spinel CdCr2O4 by LDA => m_spin(Cr) 2.27 Bohr magnetons
Cr3Ir [Pm-3n] by PBE => m_spin(Cr) 1.04 Bohr magnetons
CrF3 [R-3c] by HSE06+D3 (remark: D3 may have made this false) => m_spin(Cr) 2.42 Bohr magnetons; vs measured: ordered moment = 3 μB (rhombohedral VF3 type, for Cr, neutron diffraction)
Cr2AlC MAX phase by vdW-DF2 => m_spin(Cr) 0.72 Bohr magnetons, m_spin(C) 0.03 Bohr magnetons
rhombohedral CrBr3 by r²SCANh => m_spin(Cr) 2.90 Bohr magnetons; vs measured: ordered moment = 2.83 μB (rhombohedral BiI3 type, for Cr, polarized neutron diffraction)
1T-CrTe2 [P-3m1] by optB86b-vdW => m_spin(Cr) 2.68 Bohr magnetons
CrCl2 [Pnnm] by optB88-vdW => m_spin(Cr) 3.32 Bohr magnetons; vs measured: ordered moment = 3.68 μB (for Cr, 4.2 K)
Sc3CrO6 [R-3] by revTPSS => m_spin(Cr) 2.38 Bohr magnetons
delafossite CuCrO2 by r2SCAN => m_spin(Cr) 2.40 Bohr magnetons; vs measured: ordered moment = 2.8 μB (for Cr, give or take 0.2, the largest moment of an elliptical helix, at 5 K, by neutron diffraction, on a single crystal)
anti-NiAs-type CrH by optB86b-vdW => m_spin(Cr) 0.00 Bohr magnetons
CrS [C2/c] by revPBE => m_spin(Cr) 3.12 Bohr magnetons; vs measured: ordered moment = 3.4 μB (for Cr, 77 K)
Ca3Cr2Si3O12 [Ia-3d] by BLYP => m_spin(Cr) 2.42 Bohr magnetons
spinel CdCr2Se4 [Fd-3m] by optB88-vdW => m_spin(Cr) 2.87 Bohr magnetons
orthorhombic Cr3C2 by r²SCAN0 => m_spin(Cr) 2.67 Bohr magnetons, m_spin(C) 0.32 Bohr magnetons
PdCrO2 [R-3m] by revPBE+D3 => m_spin(Cr) 2.19 Bohr magnetons; vs measured: ordered moment = 2.2 μB (delafossite, single crystal, for Cr, 2 K, single-crystal neutron diffraction)
Cr23C6 [Fm-3m] by HSE06+D3 => m_spin(Cr) 3.53 Bohr magnetons
Cr5Ge3 [I4/mcm] by BLYP => m_spin(Cr) 1.71 Bohr magnetons
L12 CrPt3 [Pm-3m] by BEEF-vdW => m_spin(Cr) 3.10 Bohr magnetons, m_spin(Pt) 0.00 Bohr magnetons; vs measured: ordered moment = 2.88 μB (for Cr, polarized neutron diffraction), ordered moment = 0.27 μB (Cu3Au type, for Pt, ordered state)
Ba3Cr2O8 [R-3m] by HSE06 => m_spin(Cr) 0.75 Bohr magnetons
spinel CoCr2O4 by r2SCAN => m_spin(Cr) 2.40 Bohr magnetons